formula  symmetry  case  method  remark  result  experimental value
rhombohedral K4AsF  R-3m  -  SevenNet-0 (machine-learned potential)  doubtful: it relaxed to a cell whose proportions differ from the given one's by over 8%; without LO-TO splitting  highest optical phonon frequency at Γ 321 cm^-1  -
monoclinic Ba2LaTaO6  C2/m  +1% biaxial strain in the (001) plane  PBEsol0  -  calculated minimum direct energy gap 5.875 eV  -
tetragonal RbKNb2O6  P4/mmm  -1.6% uniaxial strain along [001]  DFT (PBE)  -  effective mass of electrons 0.37 m0  -
Ga2TeSe  -  isolated sheet, +1.5% uniaxial strain along a shortest lattice vector  DFT (PBE)  -  calculated minimum direct energy gap 1.180 eV  -
tetragonal Cr2SbO6  P42/mnm  -  PBE+U  -  mean atomic volume 10.9 Å3/atom  -
gallium arsenide  -  -  RPBE  -  Hill-averaged shear modulus GH 40.49 GPa; Hill Young's modulus EH 99.31 GPa; c44 50.99 GPa; polycrystalline shear wave velocity 2.906 km s⁻¹; Debye characteristic temperature from elastic data 327.4 K  shear modulus 46.6 GPa, Young's modulus 119 GPa (single crystal), C44 59.2 GPa (cubic, single crystal), transverse speed of sound 3.35 km/s (single crystal, 300 K, piezoelectrically active shear mode), Debye temperature 344 K (cubic)
beta-NiMn  -  +2% biaxial strain in the (001) plane, other dimensions held  DFT (PBE)  -  lowest optical phonon frequency at Γ (imaginary shown as negative) 221.3 cm^-1  -
InBN2  R3m  -  optB88-vdW  -  directional harmonic mean hole mass ⟨1/mh*⟩⁻¹ 0.323 m0  -
tetragonal Mg2CoGe2O7  P-421m  -  PBE+U  -  enthalpy of formation -2.14 eV per atom  -
trigonal Pb2Sc2Se5  P-3m1  -  DFT-LDA  -  lowest optical phonon frequency at Γ (imaginary shown as negative) 40.04 cm^-1  -
bismuth-I  -  -  DFT (PBE)  -  mean atomic volume 36.7 Å3/atom  volume 35.07 Å³/atom (78 K, diffraction)
tetragonal TiCoCuAl  P4mm  -  SCAN  -  DOS near EF (about ±0.2 eV) 0.621 states/eV per atom; Fermi velocity averaged over the Fermi surface 3.121 10⁵ m/s  -